First-principles data

B-tantalum(V) oxide
functional: HSEsol
calculated VBM–CBM gap: 4.56 eV
experiment: Ta2O5 (phase not stated): band gap 4.2 eV (300 K)

NaCl-type lutetium monobismuthide, Hf-for-Lu substitution (Hf_Lu), 6.25% Hf substitution
functional: DFT (PBEsol)
mean density of states in a window of roughly ±0.4 eV centred on EF: 0.205 states/eV per atom

monoclinic InGaO3 [C2/m], neutral Li interstitial, 30-atom cell, from the pure elements
functional: DFT (r2SCAN)
E_f: -0.41 eV

tetragonal hafnium zirconium nitride HfZr2N3 (110) surface [I4/mmm, #139], 4.6 Å slab
functional: PET-OMAD-S (machine-learned potential)
specific surface energy: 1.46 J/m^2

orthorhombic tridymite (silicon dioxide) [C222_1, #20]
functional: HSE06@PBE
calculated VBM–CBM gap: 7.26 eV
experiment: SiO2 (phase not stated): band gap 9.0 eV (indirect)

cubic Zn4S3O [Pm-3m, #221]
functional: DFT (r2SCAN)
remark: doubtful: it includes the strain energy of another functional's geometry
formation energy referenced to the Fm-3m phases of ZnO and ZnS: 166.8 meV atom⁻¹

Bi2Sb4Se6Te3, two-dimensional structure
functional: DFT (LDA)
electron affinity: 5.17 eV

GeSiO4 [C2221], (110) surface, 10.2 Å film
functional: HSE06@PBE
calculated min. direct gap: 5.923 eV

orthorhombic GeSi3 [Cmcm, #63]
functional: DFT (r2SCAN)
a: 7.765 Å
cell length b: 10.97 Å
unit cell dimension c: 3.886 Å
mass per unit volume: 3.148 g/cm^3
⟨dNN⟩: 2.361 Å
minimum interatomic distance excluding H atoms: 2.350 Å

trigonal magnesium vanadium bromide Mg2VBr6 [P-31m, #162]
functional: DFT (PBEsol)
heat of formation: -1.33 eV/atom

SnSiO4 [Cmmm], (010) surface, 9.8 Å film
functional: PBE+D3(BJ)
calculated min. direct gap: 1.185 eV

NbSSe [P-3m1], As substituting for Se, 1 in 8
functional: DFT (PBE)
mean density of states in a window of roughly ±0.4 eV centred on EF: 0.714 states/eV per atom

gamma′-WCo3
functional: SevenNet-0 (machine-learned potential)
volume per atom: 11.7 Å^3/atom
experiment: WCo3 (P63/mmc): volume 11.69 Å³/atom (diffraction)

rutile-type zirconium oxide [P4_2/mnm, #136]
functional: HSE06@PBE
calculated largest spacing between adjacent energy levels near the Fermi level: 5.506 eV
calculated highest occupied to lowest unoccupied eigenvalue gap: 5.506 eV
experiment: ZrO2 (P21/c): band gap 5.5 eV

galena (lead sulphide) [Fm-3m, #225], (001) surface, 14.7 Å slab
functional: DFT (PBEsol)
specific surface energy: 0.26 J/m^2

CuAu-ordered InGaSb2
functional: DFT (PBEsol)
a: 4.467 Å
unit cell dimension c: 6.326 Å